Computed values

Within DFT-HSE06, Fe5Si (Cmmm) is found to have a computed VBM–CBM gap of 0.00 eV.

Within DFT-HSE06, Nb$_{2}$ScYGe$_{2}$ (P4mm, no. 99) is found to have a computed VBM–CBM gap of 0.00 eV.

Within DFT-HSE06, K$_{2}$FBr (R$\bar{3}$m, no. 166) is found to have a computed VBM–CBM gap of 5.31 eV.

Within WC, HfTiSi (I4/mmm) is found to have a computed VBM–CBM gap of 0.00 eV.

Within GLLB-SC, cubic BAs (+2% biaxial strain in the (110) plane, other dimensions held) is found to have a computed VBM–CBM gap of 1.61 eV. When unstrained BAs (zincblende, F-43m) is measured, the band gap is 1.82 eV.

Within DFT-PBEsol, BaS$_{3}$ (Aea2, no. 41) (+2.4% uniaxial strain along [010], other dimensions held) is found to have a computed VBM–CBM gap of 1.00 eV. In the lab, BaS3 (P-421m) shows a band gap of 2.51 eV (nanostructure, diffuse reflectance).

Al$_{3}$InSc$_{2}$N$_{6}$ (P$\bar{3}$m1, no. 164) was studied in r2SCANh, where its computed VBM–CBM gap equals 2.32 eV.

Within SCAN+rVV10, Pb$_{2}$Cd$_{2}$AsP$_{2}$Sb (C2, no. 5) is found to have a computed VBM–CBM gap of 0.00 eV.

inverse Heusler GaFeMn$_{2}$ (F$\bar{4}$3m, no. 216) was studied in rev-vdW-DF2+SOC (remark: doubtful), where its computed VBM–CBM gap equals 0.00 eV.

Al$_{4}$InAs$_{2}$Sb$_{3}$ (Cm, no. 8) was studied in DFT-HSE06, where its computed VBM–CBM gap equals 1.47 eV.

GaAl2N3 (P-3m1) (at 6 GPa) was studied in DFT (LDA), where its computed VBM–CBM gap equals 3.11 eV. Experiment gives GaAl2N3 (alloy, P63mc) a band gap of 4.87 eV (film, optical transmittance and reflectance).

Hg$_{4}$Zn$_{2}$Se$_{3}$S$_{3}$ (P1, no. 1) was studied in DFT-HSE06, where its computed VBM–CBM gap equals 0.87 eV.

Within DFT-HSE06, Ta2W3Ti4 (P-3m1) is found to have a computed VBM–CBM gap of 0.00 eV.

Within DD-PBE0, ZrBaN$_{2}$ (P4/nmm, no. 129) (at 16 GPa) is found to have a computed VBM–CBM gap of 1.81 eV. When ZrBaN2 (P4/nmm) at ambient pressure is measured, the band gap is 1.97 eV (polycrystal, optical absorption edge).

Sr2Pt2Ga (C2/m) was studied in HISS, where its computed VBM–CBM gap equals 0.00 eV.

Within DFT-HSE06, NiPt$_{2}$Mo (P4/mmm, no. 123) is found to have a computed VBM–CBM gap of 0.00 eV.